compound	symmetry	case	method	result	lab value
trigonal YScN$_{2}$	#156	+1% [0001] uniaxial strain	PBE	strain energy 1.267 meV per atom; uniaxial stress (tension positive) 3.360 GPa	-
orthorhombic Pb$_{3}$Zr$_{2}$TiO$_{9}$	#38	(100) biaxial strain, ε = -3%	r²SCAN	unit-cell edge length a 4.158 Å; unit-cell parameter b 16.90 Å; unit cell dimension c 5.744 Å; theoretical density 8.197 g/cm³; mean nearest-neighbor separation 2.058 Å; min. Pb–1NN distance 2.384 Å	-
tetragonal Na$_{3}$Cl$_{2}$F	#139	-	PBEsol	heat of formation -2.1 eV/atom	-
orthorhombic Mg$_{2}$ZnO$_{3}$	#71	(010) biaxial strain, ε = -1%	rigid-ion Morse (force field)	mean atomic volume 9 Å^3/atom	-
InSbSeTe2	R3m	-	optB88-vdW	heat of formation -0.3 eV/atom	-
monoclinic ScVAs$_{2}$Br$_{2}$	#6	+1% [010] uniaxial strain	GW (G0W0@PBE)	computed minimum direct energy gap 1.081 eV	-
SnGe2SiO8	Pmmm	+1.5% biaxial strain in the (001) plane	PBE	strain energy 8.203 meV per atom; average in-plane normal stress (+ tensile, − compressive) 8.811 GPa	-
CuNb	Cmcm	-	PET-MAD-S 1.6 (machine-learned potential)	Hill shear modulus 43.04 GPa; Young's modulus (Voigt–Reuss–Hill average) 118.8 GPa; isotropic Poisson ratio (VRH) 0.380; polycrystalline longitudinal elastic wave velocity v$_{l}$ 5.033 km s⁻¹; isotropic aggregate V$_{S}$ 2.216 km s⁻¹; Debye temperature from elastic wave velocities 303.2 K	-
hexagonal Pd$_{3}$Au$_{3}$Sn$_{2}$	#187	-	PBEsol	theoretical density 13.94 g/cm³; mean nearest-neighbor separation 2.843 Å; unit-cell edge length a 5.868 Å; unit cell dimension c 4.585 Å; ⟨d$_{NN}$⟩ (Pd site, 12-fold coordination) 2.889 Å	-
monoclinic ThCN	#12	(100) biaxial strain, ε = -1%	r²SCAN	mean atomic volume 17 Å^3/atom	-
B2 YZn	#221	-	WC	DOS within ~0.2 eV of E$_{F}$ 1.138 states/eV per atom; average band velocity magnitude at E$_{F}$ 2.925 10⁵ m/s; Hill shear modulus 35.08 GPa; Young's modulus (Voigt–Reuss–Hill average) 89.72 GPa; elastic tensor component C$_{11}$ 97.91 GPa; elastic tensor component C$_{12}$ 52.41 GPa	C11 99.7 GPa (single crystal, single-crystal measurement), C12 46.5 GPa (single crystal, single-crystal measurement)
simple cubic As	-	-	r²SCAN	average band velocity magnitude at E$_{F}$ 17.28 10⁵ m/s	-